{"formula": "CuNiRhZr", "sg": "Pmmm", "xc": "HSE06", "minimum optical phonon frequency ω_min at the Γ point (imaginary modes negative) [cm-1]": 146.6}
{"formula": "NiTa", "sg": "P4/nmm", "xc": "PET-OMat-S (machine-learned potential)", "minimum optical phonon frequency ω_min at the Γ point (imaginary modes negative) [cm-1]": 135.4}
{"formula": "Mo3Se7TaTe", "sg": "P3m1", "case": "pressurized to 3 GPa", "xc": "r2SCAN+D3(BJ)", "minimum optical phonon frequency ω_min at the Γ point (imaginary modes negative) [cm-1]": 21.26}
{"formula": "CaIn2Mg2N4", "sg": "Cm", "xc": "r2SCAN", "minimum optical phonon frequency ω_min at the Γ point (imaginary modes negative) [cm-1]": 78.14}
{"formula": "Lu3ScS3O4", "sg": "Amm2", "xc": "PBEsol", "minimum optical phonon frequency ω_min at the Γ point (imaginary modes negative) [cm-1]": 88.47, "one-third of the trace of the high-frequency dielectric tensor": 7.060, "long-wavelength refractive index n_∞ averaged over polarisation directions": 2.657}
{"formula": "AlGa2In3P6", "sg": "P3m1", "xc": "r2SCAN", "minimum optical phonon frequency ω_min at the Γ point (imaginary modes negative) [cm-1]": 40.28, "isotropic average of the lattice thermal conductivity tensor at 300 K [W/m·K]": 30.20, "lattice contribution to the thermal conductivity normal to the c axis at 300 K [W/m·K]": 35.46, "orientation-averaged phonon thermal conductivity at 300 K for isotopically pure material [W/m·K]": 30.59}
{"formula": "Ce2N2Se", "sg": "P-3m1", "xc": "PBEsol", "minimum optical phonon frequency ω_min at the Γ point (imaginary modes negative) [cm-1]": 121.2}
{"formula": "Al3As3Ga2Sb2", "sg": "Cm", "case": "(001) in-plane biaxial strain of +0.5%", "xc": "PBEsol", "minimum optical phonon frequency ω_min at the Γ point (imaginary modes negative) [cm-1]": 50.85}
{"formula": "GeMg6O8", "sg": "Fm-3m", "case": "pressurized to 3 GPa", "xc": "r2SCAN", "minimum optical phonon frequency ω_min at the Γ point (imaginary modes negative) [cm-1]": 219.3, "isotropic average of the lattice thermal conductivity tensor at 300 K [W/m·K]": 18.66, "orientation-averaged phonon thermal conductivity at 300 K for isotopically pure material [W/m·K]": 19.32}
{"formula": "AlCa2Pd3", "sg": "R-3m", "xc": "PBEsol", "minimum optical phonon frequency ω_min at the Γ point (imaginary modes negative) [cm-1]": 89.58}
{"formula": "InPt2Te3", "sg": "P-3m1", "xc": "PBEsol", "minimum optical phonon frequency ω_min at the Γ point (imaginary modes negative) [cm-1]": 59.34, "phonon-limited basal-plane resistivity at 300 K [uOhm cm]": 16.03, "phonon-limited electrical resistivity ρ_c at 300 K [uOhm cm]": 21.92, "λ_ep": 0.505, "electronic MFP λ_e (T = 300 K) [nm]": 7.916}
{"formula": "chalcopyrite ZnGeP2", "sg": "I-42d", "xc": "HSE06", "minimum optical phonon frequency ω_min at the Γ point (imaginary modes negative) [cm-1]": 99.89}
{"formula": "B2NP", "sg": "P-4m2", "case": "pressurized to 6 GPa", "xc": "r2SCAN", "minimum optical phonon frequency ω_min at the Γ point (imaginary modes negative) [cm-1]": 427.3, "isotropic average of the lattice thermal conductivity tensor at 300 K [W/m·K]": 130.8, "lattice contribution to the thermal conductivity normal to the c axis at 300 K [W/m·K]": 130.9, "κ_L along the c axis at 300 K [W/m·K]": 130.4, "orientation-averaged phonon thermal conductivity at 300 K for isotopically pure material [W/m·K]": 139.9}
{"formula": "HOSeY", "sg": "P21/m", "case": "(001) in-plane biaxial strain of -1.5%", "xc": "r2SCAN", "minimum optical phonon frequency ω_min at the Γ point (imaginary modes negative) [cm-1]": 96.33}
{"formula": "chalcostibite CuS2Sb", "sg": "Pnma", "experiment": "thermal conductivity 1.5 W/(m K) (300 K)", "xc": "PBEsol", "minimum optical phonon frequency ω_min at the Γ point (imaginary modes negative) [cm-1]": 30.82, "isotropic average of the lattice thermal conductivity tensor at 300 K [W/m·K]": 3.314, "orientation-averaged phonon thermal conductivity at 300 K for isotopically pure material [W/m·K]": 3.327}
{"formula": "AuBr6Cu", "sg": "R-3", "xc": "PET-MAD-S 1.6 (machine-learned potential)", "minimum optical phonon frequency ω_min at the Γ point (imaginary modes negative) [cm-1]": 38.50}
{"formula": "Ba3CaTe4", "sg": "Cmmm", "xc": "r2SCAN", "minimum optical phonon frequency ω_min at the Γ point (imaginary modes negative) [cm-1]": 44.17, "isotropic average of the lattice thermal conductivity tensor at 300 K [W/m·K]": 3.136, "orientation-averaged phonon thermal conductivity at 300 K for isotopically pure material [W/m·K]": 3.165}
{"formula": "AgCuSc2Se4", "sg": "Cm", "case": "pressurized to 6 GPa", "xc": "r2SCAN", "minimum optical phonon frequency ω_min at the Γ point (imaginary modes negative) [cm-1]": 61.76}
{"formula": "Zn2CoSn", "sg": "P63/mmc", "xc": "r2SCAN", "minimum optical phonon frequency ω_min at the Γ point (imaginary modes negative) [cm-1]": 67.39}
{"formula": "SbBr3", "sg": "P-1", "case": "at 3 GPa", "xc": "HSE06+D3(BJ)", "minimum optical phonon frequency ω_min at the Γ point (imaginary modes negative) [cm-1]": -44.18}
{"formula": "W2TiB2", "sg": "P4/mbm", "xc": "PBEsol", "minimum optical phonon frequency ω_min at the Γ point (imaginary modes negative) [cm-1]": 143.6, "phonon-limited basal-plane resistivity at 300 K [uOhm cm]": 15.49, "phonon-limited electrical resistivity ρ_c at 300 K [uOhm cm]": 10.96, "λ_ep": 0.173, "electronic MFP λ_e (T = 300 K) [nm]": 15.99}
{"formula": "In5S3Sb3", "sg": "Pmm2", "xc": "PET-OMat-S (machine-learned potential)", "minimum optical phonon frequency ω_min at the Γ point (imaginary modes negative) [cm-1]": -27.80}
{"formula": "AlFK2O2", "sg": "P-3m1", "case": "cell parameters taken from K2RhO2F", "xc": "PBEsol", "minimum optical phonon frequency ω_min at the Γ point (imaginary modes negative) [cm-1]": 103.0}
{"formula": "AsTa", "sg": "I41md", "xc": "PBEsol", "minimum optical phonon frequency ω_min at the Γ point (imaginary modes negative) [cm-1]": 125.9}
{"formula": "Au2CaSSiTe3", "sg": "Cm", "xc": "PET-OMat-S (machine-learned potential)", "minimum optical phonon frequency ω_min at the Γ point (imaginary modes negative) [cm-1]": 17.96}
{"formula": "AgAuGe2Sr", "sg": "I-4m2", "xc": "HSE06", "minimum optical phonon frequency ω_min at the Γ point (imaginary modes negative) [cm-1]": 45.98}
{"formula": "Be2Cd2STe3", "sg": "P3m1", "xc": "PBEsol", "minimum optical phonon frequency ω_min at the Γ point (imaginary modes negative) [cm-1]": 19.26}
{"formula": "GeSb2Se4", "sg": "R-3m", "case": "-2.25% [0001] uniaxial strain", "xc": "rVV10", "minimum optical phonon frequency ω_min at the Γ point (imaginary modes negative) [cm-1]": -31.52}
{"formula": "chalcopyrite CuBSe2", "sg": "I-42d", "case": "-4.5% biaxial strain in the (100) plane", "xc": "HSE06", "minimum optical phonon frequency ω_min at the Γ point (imaginary modes negative) [cm-1]": 60.09}
{"formula": "AlCu2GaTe4", "sg": "I-4", "xc": "PET-OMAD-S+D3(BJ) (machine-learned potential)", "minimum optical phonon frequency ω_min at the Γ point (imaginary modes negative) [cm-1]": 44.28}
{"formula": "AgCuSe4SiZn", "sg": "I-4", "case": "(100) in-plane biaxial strain of +1%", "xc": "HSE12", "minimum optical phonon frequency ω_min at the Γ point (imaginary modes negative) [cm-1]": 52.92}
{"formula": "P2Y", "sg": "P6/mmm", "xc": "PBEsol", "minimum optical phonon frequency ω_min at the Γ point (imaginary modes negative) [cm-1]": 133.3}